DFT results

| formula | symmetry | system | theory | remark | result | observed |
|---|---|---|---|---|---|---|
| AgTi$_{2}$ | No. 194 | - | DFT (LDA) | doubtful | average volume per atom 16.1 Å³ per atom | - |
| AlAuMn$_{6}$C$_{2}$ | No. 123 | - | PET-OMat-S (machine-learned potential) | - | bulk modulus B 149 GPa | - |
| Na$_{5}$In$_{3}$O$_{4}$ | No. 12 | - | TPSS | doubtful: it includes the strain energy of another functional's geometry | heat of formation -0.87 eV/atom | - |
| TaMoS3Se | P3m1 | - | rev-vdW-DF2 | - | lattice parameter along the a axis 3.279 Å; length of lattice vector c 12.39 Å; calculated density 6.505 g/cm3; average distance from each atom to its closest neighbor 2.465 Å; minimum distance from Ta to its nearest neighbors 2.465 Å; longest Ta bond length in the first coordination shell 2.468 Å | - |
| antifluorite lithium telluride | - | - | PET-MAD-S 1.6 (machine-learned potential) | - | average volume per atom 22.8 Å³ per atom | volume = 22.93 Å³/atom (diffraction) |
| HgNiF$_{3}$ | No. 221 | ferromagnetically ordered | DFT (PBE) | - | magnetic moment 0.41 Bohr magnetons per atom | - |
| wurtzite Si$_{0.5}$Ge$_{0.5}$ | No. 186 | - | DFT (r2SCAN) | - | heat of formation 0.04 eV/atom | - |
| niobium phosphide (NbP) | No. 62 | under biaxial strain of +3.6% in the (100) plane | DFT (PBEsol) | - | average volume per atom 16.5 Å³ per atom | - |